Simulation summary

- ordered TaW0.5Mo0.5As2 (space group Amm2, No. 38): MS1 density of states within about 0.2 eV of the Fermi level 0.400 states/eV per atom
- C4 Ca1 Y1 (space group Cmmm, No. 65), uniaxial strain ε = +3% along [001]: GGA-PBEsol density of states within about 0.2 eV of the Fermi level 0.153 states/eV per atom, energy relative to the unstrained cell 6.054 meV/atom, uniaxial stress, positive in tension 4.297 GPa
- Ge3 S4 Te2 (space group P-3m1, No. 164): rVV10 density of states within about 0.2 eV of the Fermi level 0.453 states/eV per atom
- tetragonal MoGe2, uniaxial strain ε = +0.8% along [001]: WC density of states within about 0.2 eV of the Fermi level 0.255 states/eV per atom, mean Fermi velocity 3.872 10⁵ m/s
- C4 Pt1 Si4 Sn1 (space group P3m1, No. 156), +1.5% biaxial (11-20) strain at constant perpendicular cell length: HSE06 density of states within about 0.2 eV of the Fermi level 0.131 states/eV per atom, energy relative to the unstrained cell 8.283 meV/atom, mean in-plane stress, positive in tension 6.572 GPa
- MnPd2In (space group Fm-3m), at 5 GPa: GGA-PBEsol density of states within about 0.2 eV of the Fermi level 0.470 states/eV per atom, mean Fermi velocity 6.859 10⁵ m/s, spin polarisation near the Fermi level -22.60 %, largest spin moment on one atom 3.801 μB; vs lab value: MnPd2In (Fm-3m) at ambient pressure: ordered moment 4.3 μB (powder, for Mn, neutron diffraction)
- Rh5 Ti1 (space group Cmmm, No. 65), uniaxial strain ε = -2% along [001]: HSE06 density of states within about 0.2 eV of the Fermi level 0.666 states/eV per atom, energy relative to the unstrained cell 5.094 meV/atom, uniaxial stress, positive in tension -5.809 GPa
- MgPdNiIn (space group F-43m): GGA-PBEsol density of states within about 0.2 eV of the Fermi level 0.492 states/eV per atom, mean Fermi velocity 7.138 10⁵ m/s, shear modulus (Hill average) 33.15 GPa, Young's modulus (Hill average) 91.25 GPa, elastic constant C11 134.4 GPa, elastic constant C12 117.4 GPa